DFT results

At the Stillinger-Weber (force field) level, ordered Cd0.5Hg0.5Te (space group No. 115) (m/n superlattice, m = 3, n = 3) shows an average volume per atom of 34 Å^3/atom.
At the PBEsol+D3(BJ) level, KGaGeSeS3 (space group No. 1) shows an average volume per atom of 25 Å^3/atom.
According to MACE-MPA-0+D3(BJ) (machine-learned potential), Ga3AlNAs3 (space group No. 6) ((001) in-plane biaxial strain of -0.5%) has an average volume per atom of 19 Å^3/atom.
According to MACE-MPA-0 (machine-learned potential), Y6InBiO2 (yttrium indium bismuth oxide) (space group No. 225) has an average volume per atom of 22 Å^3/atom.
According to HSE06+D3(BJ), 2H-tantalum disulfide (space group No. 194) ((0001) in-plane biaxial strain of +3%) has an average volume per atom of 19 Å^3/atom. As measured, unstrained TaS2 (P63/mmc) has a volume of 19.18 Å³/atom (diffraction).
At the TM level, Ta2GaC (tantalum gallium carbide) (space group No. 160) shows an average volume per atom of 14 Å^3/atom.
According to LDA, LaSc2NO2 (space group No. 164) has an average volume per atom of 12 Å^3/atom.
At the rigid-ion Morse (force field) level, MgZn2O3 (magnesium zinc oxide) (space group No. 139) ((001) in-plane biaxial strain of -1.6%) shows an average volume per atom of 9 Å^3/atom.
According to MN15, KBaSb (potassium barium antimonide) (space group No. 194) has an average volume per atom of 40 Å^3/atom.
According to PBEsol, SrNb2Se6 (strontium niobium selenide) (space group No. 12) has an average volume per atom of 28 Å^3/atom.
According to r2SCAN, ordered ZnS0.75Se0.125Te0.125 (space group No. 160) has an average volume per atom of 21 Å^3/atom.
At the PET-MAD-S 1.6 (machine-learned potential) level, TiNb2AlC2 (titanium niobium aluminum carbide) (space group No. 194) shows an average volume per atom of 13 Å^3/atom.
According to LDA, Rh4Ni intermetallic (space group No. 87) (under an applied pressure of 10 GPa) has an average volume per atom of 12 Å^3/atom.
At the PBEsol level, ordered Mg0.5Zn0.5O (space group No. 160) (under an applied pressure of 5 GPa) shows an average volume per atom of 11 Å^3/atom.
At the PBEsol level, Sr3Ti2SnO9 (strontium titanium tin oxide) (space group No. 164) (-2.4% uniaxial deformation along [11-20]) shows an average volume per atom of 12 Å^3/atom.
At the PBEsol level, ZnGa4P4S (space group No. 160) shows an average volume per atom of 20 Å^3/atom.